Q: What does r2SCAN+D3(BJ) give for YZrCl2 in R3m?
A: The volume is 25.0 Å³ per atom.

Q: What does rev-vdW-DF2 give for α-GeSe in Pnma?
A: The volume is 23.4 Å³ per atom.
Experiment gives it a volume of 22.57 Å³/atom (diffraction).

Task: estimate the r2SCAN result for Al4TaTi in Amm2.
Answer: volume 15.8 Å³ per atom

Q: What does PBEsol give for VTi2N3 in I4/mmm?
A: The volume is 9.0 Å³ per atom.

Q: What does PBEsol give for WP2 in C2/m?
A: The volume is 14.4 Å³ per atom.
Experimentally, it has a volume of 14.60 Å³/atom (diffraction).

Task: estimate the PBE result for WZr2HfO8 in P-4m2.
Answer: volume 11.0 Å³ per atom

Task: estimate the PET-MAD-S 1.6 (machine-learned potential) result for ordered RbCsSe1.5S1.5 in Cm.
Answer: volume 34.5 Å³ per atom

Task: estimate the PBE result for ordered Sn0.5GeSi5.5C in Cm.
Answer: volume 19.0 Å³ per atom